Computed values

When C$_2$H$_4$O$_2$SSe in Pc is calculated with PET-OMat-S+D3(BJ) (machine-learned potential), the V/N is 11.5 Å³ per atom. Experimentally, C2H4O2SSe (Pc) has a volume of 11.87 Å³/atom (173 K, diffraction).

We ran PBE0@PBE on CuAu-ordered InGaP2 in P-4m2 (-2.4% biaxial strain in the (001) plane) and found that its calculated E$_g$ is 2.54 eV. In the lab, InGaP2 (phase not stated) shows a band gap of 1.83 eV (p-type).

We ran HSE06 on Sn2SiPTe2 in P-4m2, no. 115 and found that its calculated E$_g$ is 0.00 eV.

We ran PBEsol on FeCo$_3$Au$_3$ in Cm (ε_[100] = -3%, uniaxial) and found that its a-axis lattice constant is 10.84 Å, its unit-cell edge length b is 2.793 Å, its c-axis lattice parameter is 6.583 Å, its mass per unit volume is 14.46 g cm⁻³, its ⟨d$_{NN}$⟩ is 2.473 Å and its shortest bond length from Au to its first coordination sphere is 2.611 Å.

When Au$_2$CoSn in F$\bar{4}$3m is calculated with RPA@PBEsol (remark: doubtful: it includes the strain energy of another functional's geometry), the heat of formation is 0.13 eV atom⁻¹.

When YRu4Pb6 in I-42m is calculated with PET-OMat-S (machine-learned potential), the elastic stiffness c44 is 49.05 GPa, the polycrystalline Poisson's ratio ν (Hill average) is 0.308, the polycrystalline longitudinal elastic wave velocity v$_l$ is 3.772 km/s, the speed of sound (shear waves, polycrystal) is 1.988 km/s and the elastic-constant Debye temperature T$_D$ is 231.8 K.

We ran PBEsol on Co$_3$Fe in P6$_3$/mmc and found that its mass per unit volume is 9.134 g cm⁻³, its ⟨d$_{NN}$⟩ is 2.455 Å, its a-axis lattice constant is 4.922 Å, its c-axis lattice parameter is 4.032 Å and its average nearest-neighbor distance at the 12-coordinate Fe site is 2.465 Å.

When BaAl2ZrO6 in R32 is calculated with WC, the hole conductivity effective mass (directional harmonic mean) is 1.027 m₀.

When lead dioxide in Pnma is calculated with PBEsol, the heat of formation is -0.87 eV atom⁻¹. Experiment gives PbO2 (tetragonal, P42/mnm) a formation enthalpy of -277.4 kJ/mol (298 K).

When LiAlS2 in I-42d is calculated with HSE06, the B$_0$ is 49 GPa.

When Ag$_{13}$In$_3$ in Amm2 (ε_[100] = +2%, uniaxial) is calculated with r2SCAN, the V/N is 18.2 Å³ per atom.

When LaMnTiSn$_2$ in I$\bar{4}$m2 is calculated with MACE-MPA-0 (machine-learned potential), the B$_0$ is 65 GPa.